First-principles data

Experiment gives Sn (α, Fd-3m) a band gap of 0.0 eV (0 K). Within DFT-HSE06, Sn in Cmcm is found to have a calculated smallest direct gap of 0.464 eV. In the lab, unstrained FeN (P63/mmc) shows a bulk modulus of 185 GPa (single crystal, single-crystal synchrotron XRD in a diamond anvil cell). iron mononitride in F-43m, cubic (fixed ZnN cell) was studied in DFT-PBEsol, where its bulk modulus equals 86 GPa. Mg$_2$Sn$_5$ZnO$_8$ (magnesium tin zinc oxide) in P4mm, tetragonal was studied in r²SCAN+rVV10, where its calculated band gap equals 1.00 eV. GeSiO3 in Pm-3m was studied in TM, where its median energy of the optical transitions equals 5.858 eV.